Compound; Space group; Case; Theory; Remark; Highest optical phonon frequency at Γ [cm⁻¹]; lab value
wurtzite CdS; P63mc, no. 186; -0.5% uniaxial strain parallel to [1-100]; r2SCAN; without LO-TO splitting; 297; CdS (F-43m): highest zone-centre phonon 246 cm⁻¹ (film, 4.1 nm, 100 K, in situ resonant Raman)